Relaxed structures from a DFT study of Cd on Ge's site in GeO2 (P3121)

They can include metastable forms and reference structures, such as a clean host or a free molecule. Learned potentials proposed many of the starting structures, and made any amorphous part.

A periodic cell (CdGe23O48, charge +3, atomic moments summing to 0.8 μB), relaxed in r2SCAN with forces of up to 0.20 eV/Å left:
72
Lattice="-4.9875 -8.6387 0 -9.9751 0 0 0 0 -11.3487" pbc="T T T"
Ge -8.639 -6.114 -11.242
O -4.671 -4.553 -10.932
O -1.622 -0.352 -10.835
O -8.971 -4.475 -10.71
O -11.469 -3.035 -10.204
O -11.852 -7.65 -10.085
O -13.553 -7.058 -10.099
O -8.746 -7.224 -9.854
O -6.236 -2.888 -9.871
Cd -9.55 -0.287 -9.62
Ge -7.739 -8.595 -9.482
Ge -10.109 -3.92 -9.474
O -11.777 -8.638 -9.385
Ge -5.342 -4.261 -9.184
O -11.122 -5.423 -9.069
O -9.142 -2.283 -8.964
O -3.759 -1.28 -8.962
O -6.299 -5.648 -8.791
O -6.442 -8.297 -8.251
O -4.05 -3.971 -8.065
O -9.461 -4.285 -7.678
Ge -3.521 -2.351 -7.573
Ge -6.01 -6.764 -7.432
Ge -10.62 -5.753 -7.426
Ge -8.623 -2.717 -7.304
O -4.294 -6.982 -7.106
O -1.827 -2.53 -7.14
O -6.893 -2.735 -7.049
O -9.414 -6.926 -6.911
O -11.838 -5.702 -6.185
O -4.408 -1.722 -6.2
O -9.36 -1.686 -6.096
O -6.832 -6.148 -6.025
Ge -13.445 -6.237 -5.705
Ge -11.062 -1.895 -5.658
Ge -6.049 -1.994 -5.631
Ge -8.509 -6.295 -5.504
O -4.284 -4.747 -5.228
O -6.672 -0.419 -5.166
O -1.731 -0.324 -5.206
O -9.064 -4.662 -5.092
O -13.621 -7.297 -4.312
O -6.277 -3.06 -4.253
O -11.275 -3.013 -4.324
O -8.793 -7.33 -4.126
Ge -5.305 -4.46 -3.828
Ge -10.184 -4.276 -3.762
Ge -2.763 -0.059 -3.792
Ge -7.647 -0.009 -3.746
O -3.837 -1.422 -3.483
O -11.192 -5.668 -3.407
O -6.396 -5.738 -3.314
O -8.659 -1.358 -3.221
O -4.317 -4.061 -2.374
O -6.831 -8.381 -2.313
O -11.766 -8.191 -2.268
O -9.313 -3.928 -2.27
Ge -3.558 -2.477 -2.126
Ge -6.256 -6.772 -1.893
Ge -11.136 -6.585 -1.912
Ge -8.546 -2.412 -1.818
O -1.858 -2.576 -1.699
O -4.567 -6.963 -1.404
O -6.891 -2.875 -1.406
O -9.562 -6.853 -1.19
O -12.071 -5.65 -0.701
O -4.339 -1.905 -0.62
O -6.975 -6.023 -0.471
O -9.432 -1.658 -0.454
Ge -3.73 -5.992 -0.225
Ge -5.668 -2.96 -0.193
Ge -1.207 -1.952 -0.209

A periodic cell (CdGe23O48, charge +4), relaxed in HSE06 with forces of up to 0.88 eV/Å left:
72
Lattice="-4.9875 -8.6387 0 -9.9751 0 0 0 0 -11.3487" pbc="T T T"
Ge -8.542 -6.168 -11.345
Ge -6.301 -2.149 -11.33
Ge -1.154 -1.949 -11.253
O -9.275 -4.693 -10.821
O -4.058 -4.567 -10.772
O -7.13 -0.624 -10.77
O -1.795 -0.399 -10.809
Cd -11.064 -7.395 -10.53
O -8.788 -7.32 -10.014
O -6.378 -3.19 -9.973
O -11.156 -2.934 -9.804
Ge -5.225 -4.388 -9.468
O -7.91 -0.839 -9.469
Ge -10.198 -4.303 -9.398
Ge -2.778 -0.022 -9.426
O -6.1 -5.835 -9.098
O -11.18 -5.752 -9.003
O -3.869 -1.292 -8.976
O -12.894 -8.379 -8.86
O -11.57 -8.315 -8.141
O -4.352 -3.922 -8.053
O -6.811 -8.26 -8.034
O -9.133 -4.166 -8.04
Ge -6.099 -6.737 -7.604
Ge -3.736 -2.364 -7.598
Ge -11.164 -6.693 -7.476
O -2.095 -2.616 -7.086
O -9.545 -6.996 -6.965
O -4.5 -6.944 -6.984
O -7.023 -2.929 -6.667
Ge -8.693 -3.282 -6.642
O -7.012 -5.964 -6.315
O -12.043 -5.929 -6.233
O -9.584 -1.889 -6.174
O -4.54 -1.667 -6.217
Ge -8.569 -6.344 -5.7
Ge -1.299 -1.923 -5.722
Ge -3.679 -6.24 -5.631
Ge -6.095 -1.953 -5.539
O -9.142 -4.596 -5.332
O -6.808 -0.416 -5.175
O -1.838 -0.37 -5.185
O -4.197 -4.676 -5.053
O -11.376 -3.005 -4.337
O -13.732 -7.273 -4.235
O -8.711 -7.235 -4.219
O -6.08 -2.858 -4.029
Ge -10.254 -4.218 -3.891
Ge -7.771 -0.002 -3.784
Ge -2.776 -0.01 -3.772
Ge -5.249 -4.33 -3.736
O -11.064 -5.715 -3.593
O -6.321 -5.613 -3.326
O -8.785 -1.316 -3.276
O -3.779 -1.335 -3.224
O -9.3 -3.928 -2.491
O -6.785 -8.265 -2.379
O -11.716 -8.202 -2.436
O -4.207 -3.996 -2.187
Ge -11.058 -6.635 -2.137
Ge -6.182 -6.708 -1.972
Ge -8.701 -2.388 -1.915
Ge -3.695 -2.234 -1.754
O -4.526 -6.73 -1.441
O -7.089 -2.755 -1.38
O -2.146 -2.685 -1.154
O -9.669 -6.973 -1.121
O -12.017 -5.81 -0.871
Ge -3.713 -5.303 -0.92
O -6.981 -5.937 -0.622
O -9.54 -1.754 -0.539
O -4.725 -1.617 -0.505

A periodic cell (CdGe23O48, charge +3, net moment 1 μB), relaxed in HSE06 with forces of up to 0.28 eV/Å left:
72
Lattice="-4.9875 -8.6387 0 -9.9751 0 0 0 0 -11.3487" pbc="T T T"
Ge -11.064 -2.04 -11.279
O -7.048 -0.488 -11.079
O -9.293 -4.73 -10.831
O -4.037 -4.561 -10.794
O -1.639 -0.46 -10.794
O -6.394 -3.087 -10.103
Cd -10.699 -8.074 -9.981
O -8.636 -7.32 -10.032
O -11.19 -3.029 -9.839
Ge -5.265 -4.268 -9.577
Ge -7.578 -8.622 -9.438
Ge -10.238 -4.409 -9.408
O -6.118 -5.715 -9.117
O -8.634 -0.964 -9.102
O -11.166 -5.846 -8.969
O -3.829 -1.112 -8.944
O -8.539 -0.073 -8.366
O -6.634 -8.186 -8.057
O -9.146 -4.164 -8.076
O -4.398 -3.797 -8.145
O -11.639 -8.333 -7.94
Ge -6.052 -6.599 -7.628
Ge -3.768 -2.279 -7.625
Ge -11.201 -6.707 -7.409
O -2.131 -2.55 -7.115
O -9.537 -6.989 -6.963
O -4.451 -6.748 -7.006
Ge -8.712 -3.328 -6.653
O -7.05 -2.921 -6.687
O -7.008 -5.92 -6.324
O -4.592 -1.603 -6.251
O -12.001 -5.852 -6.16
O -9.602 -1.932 -6.179
Ge -8.555 -6.353 -5.706
Ge -1.31 -1.958 -5.716
Ge -3.651 -6.147 -5.593
Ge -6.144 -1.917 -5.568
O -9.146 -4.62 -5.341
O -6.884 -0.4 -5.191
O -1.802 -0.392 -5.175
O -4.201 -4.597 -5.031
O -11.418 -3.088 -4.378
O -13.783 -7.247 -4.259
O -8.659 -7.243 -4.233
O -6.098 -2.818 -4.061
Ge -10.282 -4.279 -3.889
Ge -12.808 -8.612 -3.784
Ge -2.737 -0.009 -3.763
Ge -5.265 -4.276 -3.712
O -11.019 -5.798 -3.579
O -6.323 -5.578 -3.328
O -8.848 -1.28 -3.278
O -3.736 -1.341 -3.248
O -11.739 -8.213 -2.472
O -9.276 -3.933 -2.546
O -6.738 -8.245 -2.387
O -4.187 -3.984 -2.213
Ge -11.064 -6.681 -2.067
Ge -6.17 -6.673 -1.968
Ge -8.655 -2.405 -1.961
Ge -3.647 -2.246 -1.776
O -4.51 -6.717 -1.458
O -7.026 -2.773 -1.504
O -9.564 -7.004 -1.249
O -2.06 -2.665 -1.246
O -11.971 -5.677 -0.947
Ge -3.674 -5.307 -0.931
O -6.982 -5.942 -0.615
O -9.464 -1.872 -0.525
O -4.626 -1.688 -0.495
Ge -8.581 -6.185 -0.059
Ge -6.341 -1.98 -0.112

A periodic cell (CdGe23O48, charge +2), relaxed in HSE06 with forces of up to 0.54 eV/Å left:
72
Lattice="-4.9875 -8.6387 0 -9.9751 0 0 0 0 -11.3487" pbc="T T T"
Ge -11.111 -1.985 -11.31
O -7.038 -0.436 -11.25
O -1.795 -0.439 -10.862
O -9.314 -4.731 -10.818
O -4.139 -4.669 -10.752
Cd -11.273 -7.481 -10.302
O -8.839 -7.364 -10.053
O -6.308 -2.96 -9.984
O -11.258 -3.003 -9.892
Ge -7.74 -8.63 -9.478
Ge -5.272 -4.236 -9.477
Ge -10.208 -4.282 -9.394
O -6.27 -5.584 -9.017
O -11.138 -5.73 -8.893
O -3.806 -1.241 -8.917
O -8.258 -1.163 -8.719
O -13.09 -8.555 -8.239
O -6.731 -8.155 -8.15
O -11.587 -8.321 -8.104
O -4.27 -3.866 -8.104
O -9.149 -3.845 -8.106
Ge -6.158 -6.606 -7.61
Ge -3.625 -2.345 -7.579
Ge -11.12 -6.731 -7.394
Ge -8.484 -2.403 -7.407
O -4.513 -6.74 -7.09
O -1.97 -2.594 -7.105
O -9.469 -6.97 -6.98
O -6.934 -2.859 -6.789
O -6.982 -6.033 -6.189
O -9.463 -1.675 -6.178
O -4.432 -1.717 -6.162
O -12.023 -6.032 -6.128
Ge -1.145 -1.93 -5.724
Ge -8.594 -6.288 -5.623
Ge -3.704 -6.28 -5.638
Ge -6.033 -1.996 -5.573
O -9.221 -4.727 -5.195
O -6.798 -0.478 -5.226
O -1.803 -0.404 -5.216
O -4.192 -4.735 -4.995
O -13.841 -7.427 -4.346
O -11.26 -2.973 -4.339
O -8.772 -7.358 -4.249
O -6.073 -2.91 -4.074
Ge -10.235 -4.276 -3.853
Ge -7.785 -0.07 -3.842
Ge -2.788 -0.084 -3.83
Ge -5.28 -4.385 -3.712
O -11.287 -5.596 -3.421
O -6.393 -5.627 -3.29
O -8.754 -1.374 -3.251
O -3.743 -1.449 -3.291
O -11.685 -8.217 -2.58
O -6.815 -8.319 -2.419
O -9.304 -3.965 -2.424
O -4.194 -4.076 -2.193
Ge -11.129 -6.671 -2.086
Ge -6.252 -6.761 -1.962
Ge -8.629 -2.451 -1.884
Ge -3.634 -2.316 -1.804
O -4.577 -6.784 -1.489
O -7.016 -2.83 -1.367
O -9.617 -6.947 -1.281
O -2.052 -2.727 -1.264
Ge -3.767 -5.382 -0.898
O -12.088 -5.924 -0.771
O -7.02 -6.047 -0.573
O -9.5 -1.803 -0.52
O -4.572 -1.736 -0.507
Ge -6.276 -1.929 -0.054
Ge -8.636 -6.214 -0.034

A periodic cell (CdGe23O48, charge +1, net moment 1 μB), relaxed in HSE06 with forces of up to 0.13 eV/Å left:
72
Lattice="-4.9875 -8.6387 0 -9.9751 0 0 0 0 -11.3487" pbc="T T T"
Ge -8.641 -6.172 -11.281
O -4.741 -4.448 -11.014
O -1.549 -0.485 -10.811
O -8.966 -4.592 -10.657
O -11.336 -3.205 -10.152
O -8.669 -7.359 -10.002
O -4.119 -6.794 -9.98
O -6.197 -2.814 -9.89
Cd -9.098 -0.188 -9.723
Ge -2.649 -0.007 -9.521
O -11.701 -8.351 -9.45
Ge -10.047 -4.116 -9.351
Ge -5.353 -4.233 -9.261
O -11.066 -5.564 -9.052
O -9.121 -2.124 -9.018
O -3.647 -1.308 -8.976
O -6.414 -5.465 -8.747
O -6.517 -8.214 -8.242
O -11.751 -8.149 -8.155
O -4.094 -3.923 -8.136
O -9.269 -4.224 -7.745
Ge -10.979 -6.535 -7.65
Ge -3.518 -2.358 -7.595
Ge -6.102 -6.683 -7.52
Ge -8.611 -2.628 -7.435
O -4.448 -6.935 -7.071
O -6.908 -2.576 -7.079
O -1.881 -2.585 -7.079
O -9.424 -6.992 -7.025
O -11.909 -6.026 -6.268
O -4.42 -1.722 -6.256
O -6.947 -6.131 -6.114
O -9.371 -1.739 -6.137
Ge -13.526 -6.315 -5.709
Ge -8.618 -6.268 -5.659
Ge -11.035 -1.936 -5.68
Ge -6.05 -1.936 -5.69
O -4.198 -4.786 -5.19
O -1.698 -0.383 -5.232
O -9.169 -4.725 -5.093
O -6.603 -0.401 -5.094
O -13.671 -7.395 -4.351
O -6.201 -3.035 -4.354
O -8.781 -7.345 -4.301
O -11.219 -2.99 -4.31
Ge -5.223 -4.372 -3.853
Ge -2.732 0 -3.886
Ge -10.216 -4.304 -3.77
Ge -12.62 -8.637 -3.738
O -3.726 -1.355 -3.443
O -11.277 -5.592 -3.302
O -6.326 -5.608 -3.341
O -8.572 -1.366 -3.211
O -6.804 -8.248 -2.455
O -4.242 -3.926 -2.455
O -9.274 -3.921 -2.353
O -11.798 -8.123 -2.286
Ge -3.5 -2.388 -2.088
Ge -6.229 -6.686 -1.979
Ge -8.52 -2.446 -1.857
Ge -11.242 -6.534 -1.836
O -4.567 -6.816 -1.492
O -1.869 -2.57 -1.546
O -6.898 -2.892 -1.391
O -9.645 -6.761 -1.215
O -4.407 -1.811 -0.687
O -7.032 -6.037 -0.585
O -12.193 -5.731 -0.606
O -9.39 -1.739 -0.503
Ge -5.673 -2.876 -0.199
Ge -3.852 -6.031 -0.117
Ge -11.071 -2.068 -0.076

A periodic cell (CdGe23O48), relaxed in HSE06 with forces of up to 0.19 eV/Å left:
72
Lattice="-4.9875 -8.6387 0 -9.9751 0 0 0 0 -11.3487" pbc="T T T"
Ge -8.55 -6.191 -11.344
Ge -1.228 -2.108 -11.312
O -4.375 -4.469 -10.989
Ge -6.001 -1.652 -10.991
O -9.03 -4.639 -10.733
O -1.614 -0.513 -10.705
O -6.473 -0.042 -10.207
O -8.669 -7.342 -10.03
O -11.37 -3.257 -10.023
O -13.857 -6.826 -9.874
O -6.14 -2.816 -9.737
Cd -9.071 -0.154 -9.679
Ge -5.194 -4.253 -9.465
Ge -10.148 -4.356 -9.414
Ge -2.714 -0.007 -9.449
O -11.076 -5.832 -9.234
O -9.01 -2.052 -9.061
O -6.327 -5.463 -8.929
O -3.698 -1.321 -8.908
O -11.424 -8.624 -8.737
O -6.638 -8.166 -8.166
O -4.117 -3.968 -8.117
Ge -11.027 -6.985 -7.966
O -9.411 -4.243 -7.826
Ge -6.194 -6.578 -7.597
Ge -8.7 -2.66 -7.495
Ge -3.585 -2.417 -7.547
O -9.491 -7.155 -7.13
O -4.61 -6.945 -7.021
O -7.03 -2.746 -7.012
O -1.963 -2.611 -6.969
O -11.974 -6.444 -6.586
O -7.124 -6 -6.26
O -4.519 -1.793 -6.225
O -9.442 -1.748 -6.189
Ge -13.521 -6.345 -5.802
Ge -8.76 -6.319 -5.767
Ge -6.147 -2.061 -5.686
Ge -11.075 -1.912 -5.622
O -9.284 -4.762 -5.176
O -4.019 -4.772 -5.176
O -1.782 -0.388 -5.152
O -6.697 -0.51 -5.14
O -13.6 -7.325 -4.364
O -8.817 -7.34 -4.348
O -6.214 -3.149 -4.336
O -11.112 -2.898 -4.19
Ge -12.611 -8.614 -3.767
Ge -7.779 -8.613 -3.788
Ge -5.106 -4.392 -3.848
Ge -10.088 -4.224 -3.729
O -6.104 -5.733 -3.383
O -11.174 -5.483 -3.248
O -3.816 -1.273 -3.247
O -8.666 -1.222 -3.156
O -6.801 -8.208 -2.399
O -11.652 -8.111 -2.402
O -9.017 -3.816 -2.392
O -4.331 -3.845 -2.384
Ge -6.077 -6.698 -1.935
Ge -11.118 -6.544 -1.877
Ge -8.542 -2.252 -1.76
Ge -3.741 -2.302 -1.843
O -4.456 -6.902 -1.351
O -2.096 -2.613 -1.364
O -9.493 -6.792 -1.322
O -6.973 -2.13 -1.024
O -6.937 -5.984 -0.597
O -12.025 -5.826 -0.593
O -9.58 -1.713 -0.47
O -4.449 -1.514 -0.437
Ge -3.679 -6.038 -0.02

A periodic cell (CdGe23O48, charge -1, net moment 1 μB), relaxed in HSE06 with forces of up to 0.11 eV/Å left:
72
Lattice="-4.9875 -8.6387 0 -9.9751 0 0 0 0 -11.3487" pbc="T T T"
Ge -11.065 -2.071 -11.28
O -6.584 -0.144 -11.121
O -4.348 -4.526 -10.937
O -9.277 -4.792 -10.788
O -1.668 -0.5 -10.823
O -4.212 -7.133 -10.064
O -8.649 -7.351 -9.99
O -11.314 -3.182 -9.958
O -6.249 -2.755 -10.008
Cd -12.845 -8.594 -9.464
Ge -7.597 -8.62 -9.46
Ge -5.29 -4.122 -9.524
Ge -10.27 -4.463 -9.39
O -11.244 -5.813 -8.891
O -6.338 -5.392 -8.938
O -3.628 -1.266 -8.909
O -9.135 -1.464 -8.83
O -6.628 -8.101 -8.121
O -4.267 -3.823 -8.141
O -9.294 -4.079 -7.997
O -11.533 -8.453 -7.843
Ge -6.051 -6.534 -7.652
Ge -11.023 -6.851 -7.486
Ge -8.718 -2.489 -7.534
Ge -3.601 -2.337 -7.55
O -4.4 -6.769 -7.15
O -7.034 -2.67 -7.078
O -9.344 -6.917 -7.032
O -1.996 -2.66 -6.972
O -6.878 -5.994 -6.199
O -4.516 -1.692 -6.217
O -11.874 -6.113 -6.132
O -9.435 -1.913 -6.039
Ge -6.173 -1.949 -5.753
Ge -13.548 -6.263 -5.703
Ge -8.51 -6.253 -5.667
Ge -11.096 -2.051 -5.591
O -4.162 -4.719 -5.16
O -9.198 -4.77 -5.086
O -1.701 -0.477 -5.145
O -6.788 -0.445 -5.142
O -13.811 -7.381 -4.386
O -6.238 -3.008 -4.364
O -8.672 -7.345 -4.317
O -11.265 -3.111 -4.225
Ge -5.211 -4.294 -3.834
Ge -7.8 -0.02 -3.796
Ge -2.701 -0.029 -3.797
Ge -10.201 -4.393 -3.713
O -6.292 -5.572 -3.354
O -3.684 -1.358 -3.291
O -11.248 -5.662 -3.188
O -8.825 -1.298 -3.211
O -11.793 -8.229 -2.437
O -6.725 -8.203 -2.425
O -9.169 -3.942 -2.38
O -4.234 -3.907 -2.445
Ge -6.153 -6.629 -1.978
Ge -8.581 -2.389 -1.866
Ge -3.551 -2.407 -1.9
Ge -11.211 -6.727 -1.793
O -4.495 -6.75 -1.516
O -1.921 -2.658 -1.358
O -6.913 -2.542 -1.414
O -9.549 -6.955 -1.333
O -7.026 -6.003 -0.606
O -4.385 -1.688 -0.567
O -12.082 -5.982 -0.489
O -9.419 -1.839 -0.442
Ge -6.061 -1.747 -0.093
Ge -8.632 -6.294 -0.014
Ge -3.796 -6.131 -0.031

A periodic cell (CdGe23O48, charge -2), relaxed in HSE06:
72
Lattice="-4.9875 -8.6387 0 -9.9751 0 0 0 0 -11.3487" pbc="T T T"
Ge -3.785 -6.119 -11.332
Ge -11.043 -2.101 -11.258
O -6.641 -0.155 -11.17
O -4.345 -4.483 -10.983
O -9.268 -4.802 -10.767
O -1.644 -0.524 -10.811
O -8.616 -7.362 -9.993
O -4.244 -7.029 -9.997
O -11.329 -3.23 -9.964
O -6.246 -2.747 -10.032
Ge -5.288 -4.113 -9.564
Cd -12.926 -8.617 -9.47
Ge -7.56 -8.619 -9.451
Ge -10.265 -4.482 -9.359
O -11.245 -5.827 -8.88
O -6.358 -5.354 -8.946
O -9.18 -1.593 -8.912
O -3.607 -1.244 -8.888
O -4.263 -3.818 -8.173
O -6.6 -8.078 -8.115
O -9.299 -4.141 -7.951
O -11.615 -8.438 -7.794
Ge -6.039 -6.495 -7.67
Ge -8.725 -2.513 -7.586
Ge -3.616 -2.341 -7.553
Ge -11.052 -6.89 -7.478
O -4.403 -6.722 -7.137
O -7.044 -2.693 -7.093
O -9.355 -6.93 -7.03
O -2.02 -2.679 -6.952
O -6.886 -5.971 -6.219
O -4.535 -1.699 -6.223
O -11.858 -6.067 -6.116
O -9.431 -1.95 -6.063
Ge -6.201 -1.939 -5.782
Ge -8.519 -6.252 -5.686
Ge -13.527 -6.24 -5.702
Ge -11.083 -2.069 -5.6
O -9.194 -4.78 -5.065
O -4.147 -4.701 -5.149
O -6.803 -0.458 -5.126
O -1.665 -0.488 -5.14
O -13.823 -7.376 -4.402
O -6.248 -3.006 -4.388
O -8.642 -7.35 -4.328
O -11.261 -3.118 -4.22
Ge -5.212 -4.274 -3.84
Ge -7.821 -0.015 -3.801
Ge -2.666 -0.023 -3.796
Ge -10.204 -4.402 -3.701
O -6.277 -5.563 -3.352
O -3.656 -1.341 -3.277
O -8.839 -1.292 -3.198
O -11.241 -5.666 -3.149
O -11.788 -8.221 -2.474
O -4.228 -3.884 -2.46
O -6.687 -8.189 -2.429
O -9.162 -3.945 -2.381
Ge -6.127 -6.612 -1.966
Ge -8.559 -2.396 -1.867
Ge -3.546 -2.396 -1.885
Ge -11.221 -6.75 -1.76
O -4.474 -6.718 -1.5
O -6.894 -2.574 -1.437
O -9.554 -6.978 -1.315
O -1.915 -2.66 -1.344
O -7.037 -5.987 -0.621
O -4.383 -1.678 -0.562
O -12.076 -5.971 -0.472
O -9.412 -1.854 -0.453
Ge -6.078 -1.711 -0.11
Ge -8.634 -6.298 -0.008

A periodic cell (CdGe23O48, charge -1, net moment 1 μB), relaxed in HSE06:
72
Lattice="-4.9875 -8.6387 0 -9.9751 0 0 0 0 -11.3487" pbc="T T T"
Ge -11.043 -2.116 -11.237
O -4.349 -4.447 -10.99
O -6.689 -0.289 -11.028
O -9.244 -4.793 -10.763
O -1.628 -0.535 -10.792
O -8.634 -7.384 -10.036
O -4.238 -6.941 -10.012
O -11.35 -3.271 -9.971
O -6.245 -2.82 -9.987
Ge -7.589 -8.637 -9.463
Ge -5.251 -4.188 -9.515
Ge -10.268 -4.508 -9.367
Cd -13.152 -8.513 -9.22
O -9.157 -1.685 -8.972
O -11.222 -5.883 -8.911
O -6.353 -5.392 -8.909
O -3.641 -1.273 -8.927
O -6.61 -8.115 -8.13
O -4.231 -3.849 -8.143
O -11.547 -8.486 -7.853
O -9.334 -4.175 -7.93
Ge -6.054 -6.546 -7.635
Ge -8.741 -2.555 -7.583
Ge -3.619 -2.336 -7.559
Ge -11.019 -6.918 -7.491
O -4.41 -6.809 -7.117
O -7.058 -2.68 -7.083
O -9.335 -6.969 -7.019
O -2.014 -2.632 -6.972
O -6.88 -6.003 -6.189
O -4.54 -1.683 -6.241
O -11.859 -6.111 -6.15
O -9.444 -1.879 -6.107
Ge -6.205 -1.911 -5.786
Ge -13.522 -6.263 -5.698
Ge -8.522 -6.251 -5.678
Ge -11.091 -2.003 -5.621
O -4.139 -4.712 -5.173
O -1.688 -0.431 -5.152
O -9.197 -4.751 -5.121
O -6.76 -0.417 -5.093
O -13.784 -7.355 -4.354
O -6.24 -2.989 -4.399
O -8.661 -7.304 -4.289
O -11.249 -3.059 -4.24
Ge -5.202 -4.26 -3.867
Ge -7.656 -8.619 -3.789
Ge -10.207 -4.366 -3.765
Ge -7.785 -0.001 -3.758
O -6.271 -5.538 -3.357
O -3.654 -1.304 -3.274
O -11.259 -5.637 -3.231
O -8.818 -1.291 -3.212
O -4.232 -3.86 -2.472
O -6.675 -8.167 -2.427
O -9.184 -3.957 -2.41
O -11.83 -8.199 -2.349
Ge -6.113 -6.587 -1.979
Ge -8.614 -2.406 -1.887
Ge -3.531 -2.378 -1.909
Ge -11.193 -6.662 -1.822
O -4.457 -6.701 -1.511
O -6.93 -2.554 -1.455
O -9.545 -6.939 -1.34
O -1.922 -2.654 -1.333
O -7.013 -5.964 -0.622
O -4.415 -1.653 -0.591
O -12.039 -5.968 -0.476
O -9.417 -1.863 -0.454
Ge -6.052 -1.913 -0.1
Ge -8.611 -6.283 -0.024
Ge -3.762 -6.068 -0.024

A periodic cell (CdGe23O48, charge +4), relaxed in DD-RSH-CAM with forces of up to 0.28 eV/Å left:
72
Lattice="-4.9875 -8.6387 0 -9.9751 0 0 0 0 -11.3487" pbc="T T T"
Ge -8.555 -6.196 -11.332
Ge -6.296 -2.154 -11.333
Ge -1.173 -1.973 -11.233
O -9.221 -4.737 -10.752
O -4.095 -4.609 -10.803
O -1.798 -0.452 -10.76
O -7.04 -0.638 -10.689
Cd -11.096 -7.339 -10.542
O -8.784 -7.361 -10.051
O -6.335 -3.209 -10.016
O -11.123 -2.989 -9.837
Ge -5.205 -4.388 -9.488
O -7.766 -0.851 -9.498
Ge -10.16 -4.308 -9.38
Ge -2.783 -0.017 -9.426
O -6.082 -5.792 -9.066
O -11.129 -5.743 -8.992
O -3.847 -1.274 -8.961
O -12.791 -8.337 -8.891
O -11.578 -8.265 -8.169
O -6.86 -8.192 -8.055
O -4.322 -3.882 -8.119
O -9.169 -4.133 -8.002
Ge -6.129 -6.709 -7.609
Ge -3.746 -2.349 -7.615
Ge -11.176 -6.669 -7.492
O -2.129 -2.562 -7.084
O -4.563 -6.912 -6.963
O -9.602 -6.97 -6.924
Ge -8.694 -3.312 -6.604
O -7.048 -2.968 -6.566
O -7.071 -5.972 -6.354
O -12.095 -5.953 -6.276
O -4.595 -1.697 -6.271
O -9.609 -1.971 -6.12
Ge -8.591 -6.352 -5.7
Ge -1.312 -1.973 -5.714
Ge -3.697 -6.258 -5.644
Ge -6.092 -1.972 -5.519
O -9.141 -4.629 -5.32
O -1.822 -0.446 -5.15
O -6.814 -0.472 -5.135
O -4.211 -4.735 -5.026
O -11.389 -3.099 -4.395
O -13.691 -7.297 -4.281
O -8.659 -7.272 -4.262
O -5.964 -2.837 -4.021
Ge -10.232 -4.23 -3.906
Ge -7.761 -0.001 -3.783
Ge -2.743 -0.017 -3.777
Ge -5.216 -4.324 -3.722
O -10.968 -5.732 -3.573
O -6.316 -5.545 -3.29
O -8.769 -1.266 -3.227
O -3.713 -1.315 -3.185
O -11.734 -8.156 -2.458
O -9.315 -3.854 -2.53
O -6.763 -8.208 -2.429
O -4.189 -3.98 -2.198
Ge -11.075 -6.623 -2.134
Ge -6.197 -6.671 -1.991
Ge -8.73 -2.355 -1.906
Ge -3.7 -2.246 -1.762
O -4.559 -6.665 -1.479
O -7.143 -2.692 -1.35
O -9.742 -6.921 -1.067
O -2.193 -2.676 -1.1
O -12.059 -5.8 -0.922
Ge -3.725 -5.286 -0.946
O -7.032 -5.991 -0.65
O -9.593 -1.78 -0.55
O -4.755 -1.654 -0.554

A periodic cell (CdGe23O48, charge +3, net moment 1 μB), relaxed in DD-RSH-CAM with forces of up to 0.53 eV/Å left:
72
Lattice="-4.9875 -8.6387 0 -9.9751 0 0 0 0 -11.3487" pbc="T T T"
Ge -11.086 -2.064 -11.263
O -6.999 -0.483 -11.068
O -9.254 -4.775 -10.783
O -4.072 -4.592 -10.822
O -1.681 -0.527 -10.75
O -8.639 -7.354 -10.065
O -6.329 -3.063 -10.137
Cd -10.698 -8.114 -9.926
O -11.191 -3.103 -9.881
Ge -5.246 -4.248 -9.593
Ge -7.586 -8.611 -9.433
Ge -10.207 -4.413 -9.41
O -8.915 -1.276 -9.203
O -6.108 -5.646 -9.082
O -11.088 -5.856 -8.939
O -3.834 -1.059 -8.9
O -8.797 -0.324 -8.537
O -4.378 -3.741 -8.2
O -6.674 -8.111 -8.084
O -9.22 -4.169 -8.017
O -11.524 -8.256 -7.809
Ge -6.03 -6.578 -7.647
Ge -3.786 -2.251 -7.631
Ge -11.108 -6.582 -7.356
O -2.176 -2.492 -7.099
O -4.443 -6.718 -7.034
O -9.512 -6.928 -6.864
Ge -8.721 -3.318 -6.648
O -7.079 -2.934 -6.632
O -6.966 -5.937 -6.333
O -4.657 -1.618 -6.294
O -12.024 -5.819 -6.169
O -9.637 -1.983 -6.153
Ge -8.478 -6.311 -5.662
Ge -1.327 -1.985 -5.711
Ge -3.654 -6.162 -5.622
Ge -6.149 -1.951 -5.544
O -9.096 -4.613 -5.325
O -6.89 -0.47 -5.147
O -1.791 -0.45 -5.135
O -4.206 -4.658 -5.007
O -11.399 -3.154 -4.438
O -13.74 -7.273 -4.326
O -8.559 -7.231 -4.235
O -6.021 -2.836 -4.065
Ge -10.241 -4.277 -3.913
Ge -12.795 -8.605 -3.784
Ge -2.694 -0.005 -3.752
Ge -5.224 -4.284 -3.696
O -10.928 -5.789 -3.573
O -6.304 -5.532 -3.289
O -3.675 -1.316 -3.22
O -8.823 -1.225 -3.223
O -9.287 -3.856 -2.584
O -11.738 -8.147 -2.512
O -6.703 -8.201 -2.415
O -4.168 -3.963 -2.223
Ge -11.061 -6.65 -2.081
Ge -6.176 -6.645 -1.972
Ge -8.675 -2.372 -1.951
Ge -3.647 -2.244 -1.786
O -4.53 -6.642 -1.496
O -7.074 -2.736 -1.48
O -9.607 -6.959 -1.223
O -2.104 -2.652 -1.202
O -11.997 -5.65 -1.016
Ge -3.674 -5.28 -0.955
O -7.017 -5.993 -0.628
O -4.66 -1.707 -0.556
O -9.524 -1.901 -0.545
Ge -8.59 -6.214 -0.052
Ge -6.341 -1.968 -0.127
